orthorhombic AlAuSSe (I212121, no. 24) | DFT (PBEsol) (remark: doubtful) | ⟨ε_∞⟩ 9.085 | directionally averaged long-wavelength refractive index 3.014
trigonal C6Mo3TiV2 (P3m1, no. 156) | vdW-DF-C09 | N(E) within ~0.4 eV of E_F 0.536 states/eV per atom
monoclinic In2S2Te (Cc, no. 9) | HSE06 hybrid DFT | isotropic shear modulus μ (Hill approximation) 11.39 GPa | VRH Young's modulus 28.40 GPa | maximum phonon frequency at Γ (simulation cell) 353.0 cm⁻¹ | Poisson's ratio (Voigt–Reuss–Hill average) 0.247 | isotropic aggregate V_P 2.764 km/s | aggregate shear-wave velocity V_S 1.603 km/s
Sr2ZnTeO6 (C2/m) | r2SCAN+D4 | calculated E_g 2.48 eV [observed: band gap = 4.14 eV (powder, 298 K, diffuse reflectance)]
rhombohedral F4HLi5 (R-3m, no. 166), biaxially strained by +3% in the (0001) plane, cell otherwise fixed | DFT (PBEsol) (remark: without LO-TO splitting) | highest Γ-point phonon frequency 1031 cm⁻¹
cubic Rh3V (Pm-3m, no. 221), +1.2% [001] uniaxial strain | HSE06 hybrid DFT | atomic volume 13.3 Å^3/atom [observed: unstrained Rh3V (Pm-3m): volume = 13.66 Å³/atom (diffraction)]
1T-NbSe2 (P-3m1, no. 164) | vdW-DF-cx | atomic volume 21.2 Å^3/atom [observed: NbSe2 (P-6m2): volume = 22.24 Å³/atom (diffraction)]
monoclinic In4Pd3Pt (Pm, no. 6) | HSE06 hybrid DFT | calculated E_g 0.00 eV
orthorhombic Hf2N2Se (Immm, no. 71) | DFT-LDA (remark: doubtful) | average electron effective mass 0.39 m₀
rhombohedral BGa2InSb4 (R3m, no. 160) | r2SCAN+rVV10 (remark: doubtful: it includes the strain energy of another functional's geometry) | formation enthalpy 0.09 eV atom⁻¹
monoclinic Cl4KRb2Tl (P2/m, no. 10) | N12 | calculated E_g (direct) 4.318 eV
Bi2Se2Te (Cm) | PET-OMAD-S+D3(BJ) (machine-learned potential) | maximum phonon frequency at Γ (simulation cell) 164.8 cm⁻¹